Computed values

Task: estimate the PET-OMat-S (machine-learned potential) result for Sb4Al3P6As (space group R3m) (remark: without LO-TO splitting).
Answer: highest-frequency Γ mode without LO–TO splitting 453 1/cm

Task: estimate the r2SCAN result for SrZrSeO6 (space group P312).
Answer: volume 14.0 Å³ per atom

Task: estimate the HISS+SOC result for LiLu2NbO6 (space group P21/c) (-1.6% biaxial strain in the (010) plane).
Answer: computed lowest direct bandgap 6.062 eV

Task: estimate the HSE06 result for Pb6Ir7Y4 (space group Im-3m) (uniaxial strain ε = +1% along [001]).
Answer: computed energy gap 0.00 eV

Q: What does PBEsol give for GaB4AsSb4 (space group R3m)?
A: The volume is 18.8 Å³ per atom.

Task: estimate the Stillinger-Weber (force field) result for Cd3Hg2Se3Te2 (space group Cm).
Answer: volume 30.2 Å³ per atom

Task: estimate the LDA result for Ga2Cr (space group P6/mmm) (remark: doubtful: it relaxed to a cell whose proportions differ from the given one's by over 8%).
Answer: elastic stiffness constant C13 92.46 GPa, elastic stiffness constant C33 354.1 GPa, elastic stiffness constant C44 62.03 GPa, largest atomic spin magnetic moment 0.000 Bohr magnetons and VRH Poisson's ratio 0.380

Measurements on PtTi (Pmma) find a = 4.592, b = 2.761, c = 4.838 Å (powder, on the paper's own axes).
Q: What does r2SCAN give for B19 PtTi?
A: The a-axis lattice constant is 4.606 angstrom, the b is 2.763 angstrom, the length of lattice vector c is 4.856 angstrom, the theoretical density is 13.06 g/cm³, the mean NN distance is 2.741 angstrom and the shortest center-to-vertex distance in the Pt coordination polyhedron is 2.741 angstrom.

Q: What does r2SCAN give for CsGeTaS5 (space group P-1) ((001) in-plane biaxial strain of +3.6%)?
A: The energy relative to the unstrained structure is 7.635 meV atom⁻¹ and the ⟨σ_∥⟩ (tension positive) is 1.218 GPa.

Q: What does PBEsol give for Fe6CoCr (space group I4/mmm) (remark: doubtful)?
A: The wavenumber of the lowest-lying optical phonon at the Brillouin zone centre (negative if imaginary) is 182.4 1/cm.

Task: estimate the HSE06 result for In4HfSc (space group F-43m).
Answer: near-Fermi-level density of states (DOS, window half-width ≈ 0.2 eV) 0.384 states/eV per atom

Task: estimate the r2SCAN result for Y2Fe3Al (space group R-3m).
Answer: volume 17.5 Å³ per atom

Experiment gives ZnS (wurtzite, P63mc) a density of 4.1 g/cm³ (300 K).
Task: estimate the r2SCAN result for rock salt ZnS.
Answer: theoretical density 4.985 g/cm³, mean NN distance 2.532 angstrom, a-axis lattice constant 5.064 angstrom and average of the 6 shortest interatomic distances from the Zn site 2.532 angstrom

Q: What does r²SCAN+rVV10 give for Ti6C2O (space group P42/mnm)?
A: The heat of formation is -1.23 eV per atom.

Q: What does r2SCAN give for ordered Ga0.2Al0.8N (space group Imm2)?
A: The volume is 10.6 Å³ per atom.

Task: estimate the rev-vdW-DF2 result for C5N4 (space group R3c) ((11-20) in-plane biaxial strain of +2%) (remark: doubtful: two programs disagree under rev-vdW-DF2).
Answer: hole eff. mass (directional harmonic avg.) 3.159 m0

Task: estimate the r²SCAN+D3(BJ) result for C13H11Br2N2Sb (space group Cm) (pressure: 8 GPa).
Answer: mean clamped-ion dielectric constant 4.640 and n_∞ (orientational average) 2.154

Q: What does LDA give for GaY (space group Cmcm) (uniaxial strain ε = -1% along [100])?
A: The near-Fermi-level density of states (DOS, window half-width ≈ 0.2 eV) is 0.870 states/eV per atom and the mean magnitude of the group velocity on the Fermi surface is 2.915 10⁵ m/s.

Task: estimate the LDA+U result for MgUSr2O6 (space group Fm-3m).
Answer: computed lowest direct bandgap 3.417 eV

Task: estimate the HISS result for NbGe2 (space group I4/mmm).
Answer: volume 15.9 Å³ per atom

Q: What does BEEF-vdW give for Pt7AlGe2 (space group I4/mmm)?
A: The volume is 16.5 Å³ per atom.

Q: What does PBEsol give for Ba3ZnO4 (space group Amm2) (remark: doubtful: two programs disagree under PBEsol)?
A: The hole eff. mass (directional harmonic avg.) is 1.923 m0.

Task: estimate the PET-OMAD-S (machine-learned potential) result for NbSiC2 (space group P63mc).
Answer: B_0 193 GPa

Q: What does r2SCAN give for B8P6SbAs (space group Amm2) (uniaxial strain ε = -2.4% along [001])?
A: The hole eff. mass (directional harmonic avg.) is 0.308 m0, the energy relative to the unstrained structure is 6.883 meV atom⁻¹ and the σ (uniaxial, tension positive) is -7.133 GPa.

Task: estimate the r2SCAN result for Mo5Ge3 (space group I4/mcm) ([100]–[001] shear strain: +1.5%).
Answer: near-Fermi-level density of states (DOS, window half-width ≈ 0.4 eV) 0.634 states/eV per atom, energy relative to the unstrained structure 0.972 meV atom⁻¹ and shear component of the stress tensor 1.395 GPa

Q: What does HSE06 give for Al3NiAg2Mo2 (space group P4mm)?
A: The wavenumber of the lowest-lying optical phonon at the Brillouin zone centre (negative if imaginary) is 95.88 1/cm.

Task: estimate the vdW-DF2 result for GaCdTiMg (space group Pmmm).
Answer: volume 19.4 Å³ per atom

Q: What does PET-MAD-S 1.6 (machine-learned potential) give for Sn2AuSr (space group Cmcm)?
A: The volume is 27.8 Å³ per atom.

Q: What does PBEsol give for CoVTa (space group P4/nbm)?
A: The near-Fermi-level density of states (DOS, window half-width ≈ 0.4 eV) is 1.091 states/eV per atom, the shear modulus (VRH average) is 73.59 GPa, the E_Hill is 199.5 GPa, the elastic stiffness constant C11 is 342.0 GPa, the elastic stiffness constant C12 is 196.2 GPa and the elastic stiffness constant C13 is 154.1 GPa.

Q: What does LDA give for CV2 (space group P-3m1) (-1.2% uniaxial strain along [0001])?
A: The near-Fermi-level density of states (DOS, window half-width ≈ 0.2 eV) is 0.621 states/eV per atom and the mean magnitude of the group velocity on the Fermi surface is 2.140 10⁵ m/s.

Q: What does CHGNet 0.3.0 (machine-learned potential) give for Sc2Ti2O7 (space group Fd-3m)?
A: The shear modulus (VRH average) is 67.51 GPa, the E_Hill is 179.9 GPa, the elastic stiffness constant C11 is 322.2 GPa, the elastic stiffness constant C12 is 106.8 GPa, the elastic stiffness constant C44 is 48.92 GPa and the VRH Poisson's ratio is 0.332.

Q: What does TM give for MgKAsO4 (space group I-4)?
A: The hole eff. mass (directional harmonic avg.) is 6.059 m0.